{"compound": "cubic Ca3SbP", "space_group": "No. 221", "method": "an independent-particle absorption spectrum (r²SCAN+rVV10, shifted to HSE06's gap)", "limiting solar efficiency of a film 50 nm thick [%]": 20.5, "birefringence at 589 nm": 0.000, "refractive index at 589 nm": 3.63, "calculated height of the onset of absorption above the band gap [eV]": 0.06}
{"compound": "monoclinic HgWO4 (mercuric tungstate)", "space_group": "No. 13", "method": "r²SCAN, averaged at 300 K", "mean hole mass [mₑ]": 1.14}
{"compound": "trigonal strontium digermanide", "method": "PBEsol", "ratio of the highest to the lowest resistivity by direction": 2.75, "phonon-limited resistivity at 300 K along the best direction [μΩ cm]": 37.13, "resistivity at 300 K of a square wire 8 nm wide [μΩ cm]": 96.2, "Drude lifetime of the electrons at 300 K [fs]": 22.6, "plasma energy in PBEsol [eV]": 2.14, "phonon-limited resistivity at 77 K by Ziman's formula [μΩ cm]": 8.40}
{"compound": "monoclinic Li5Cd2O4", "space_group": "No. 13", "method": "r2SCAN", "electronic permittivity by r2SCAN": 4.06}
{"compound": "CaP4", "space_group": "P21/c", "method": "r2SCAN", "magnetic moment [μB/atom]": 0.00}
{"compound": "cubic LuAu2Al", "space_group": "No. 225", "method": "r2SCAN", "volume [Å³/atom]": 18.8}
{"compound": "tetragonal KMn2AuP2", "space_group": "No. 107", "method": "r²SCAN+rVV10", "density-of-states mass of the electrons [mₑ]": 0.37, "electron mass in the lightest direction [mₑ]": 0.26, "electron mass in the heaviest direction [mₑ]": 0.89, "electrons' distance to the next band at their edge [eV]": 1.27, "density-of-states mass of the holes [mₑ]": 0.68, "hole mass in the lightest direction [mₑ]": 0.34}
{"compound": "tetragonal ScHfTi2N4", "space_group": "No. 123", "method": "r2SCAN", "least plasma energy over polarisations [eV]": 6.78, "share of sunlight that a flat surface absorbs [%]": 31, "plasmonic quality −ε1/ε2 at 633 nm": 2.04, "reflectance at 633 nm [%]": 74, "contrast of the reflectance between polarisations at 633 nm [points]": 18, "ratio of the second-greatest to the greatest of the three principal plasma energies": 0.96}
{"compound": "NaAuTe", "space_group": "Pnma", "method": "HSE06 with spin-orbit coupling", "excess of the least direct gap over the band gap by HSE06 with spin-orbit coupling [eV]": 0.06, "narrowing of HSE06's band gap by spin-orbit coupling [eV]": 0.10}
{"compound": "tetragonal CaPd2Si2", "space_group": "No. 139", "method": "PBEsol, fully quasi-harmonic", "mean linear thermal expansion at 300 K in the full quasi-harmonic approximation by PBEsol [10⁻⁶/K]": 13.3}
{"compound": "L10 CoPt", "space_group": "No. 123", "method": "r2SCAN", "magnetic moment [μB/atom]": 1.23, "measured": "net moment = 1.2 μB/atom"}
{"compound": "monoclinic Tl3(OH)2Cl", "space_group": "No. 12", "method": "DD-r²SCANH with spin-orbit coupling", "calculated band gap [eV]": 2.18}
{"compound": "cubic LiIr2Si", "space_group": "No. 225", "method": "r2SCAN", "magnetic moment [μB/atom]": 0.00}
{"compound": "LaCo4B4", "space_group": "P42/n", "method": "a learned potential, quasi-harmonic to first order, on a structure that the potential relaxed and DFT didn't", "thermal expansion along c at 300 K by a learned potential [10⁻⁶/K]": 5.7}
{"compound": "hexagonal Zr5Sb4", "space_group": "No. 193", "method": "r²SCAN+rVV10", "density [g/cm³]": 7.90, "energy above competing phases [meV/atom]": 44, "cohesive energy [eV/atom]": 5.37, "states at Fermi level [per eV per atom]": 0.69}
{"compound": "tetragonal Ta5SnAs4", "space_group": "No. 80", "method": "r²SCAN+rVV10", "volume [Å³/atom]": 17.9}
{"compound": "CsSnF3", "space_group": "Cc", "method": "r²SCAN+rVV10", "magnetic moment [μB/atom]": 0.00}
{"compound": "Rb6W2MoO12", "space_group": "Fddd", "method": "r²SCAN, of the electrons alone, at long wavelengths", "refractive index": 1.560, "birefringence": 0.017}
{"compound": "Pt2B", "space_group": "P63/mmc", "method": "r2SCAN", "volume [Å³/atom]": 12.8}
{"compound": "hexagonal Th2Se", "space_group": "No. 194", "method": "PBE", "magnetic moment [μB/atom]": 0.00}
{"compound": "monoclinic Cu2SiS3", "method": "r2SCAN", "formation energy [eV/atom]": -0.55}
{"compound": "rhombohedral BiGeI", "space_group": "No. 166", "method": "rev-vdW-DF2", "density [g/cm³]": 6.32, "energy above competing phases [meV/atom]": 133, "states at Fermi level [per eV per atom]": 0.11}
{"compound": "RhSb2", "space_group": "Pa-3", "method": "r2SCAN", "density [g/cm³]": 8.64, "energy above competing phases [meV/atom]": 141, "cohesive energy [eV/atom]": 3.87, "states at Fermi level [per eV per atom]": 0.75, "measured": "RhSb2 (P21/c): density = 8.89 g/cm³ (X-ray density)"}
{"compound": "BaAg2Te2", "space_group": "P-3m1", "method": "r²SCAN+rVV10", "hole mass in the heaviest direction [mₑ]": 0.79, "holes' distance to the next band at their edge [eV]": 0.00, "electrons' least distance to the next band, among the states near their edge [eV]": 0.29, "holes' least distance to the next band, among the states near their edge [eV]": 0.00, "distance from the electrons' edge to the other spin's [eV]": 0.00, "distance from the holes' edge to the other spin's [eV]": 0.00}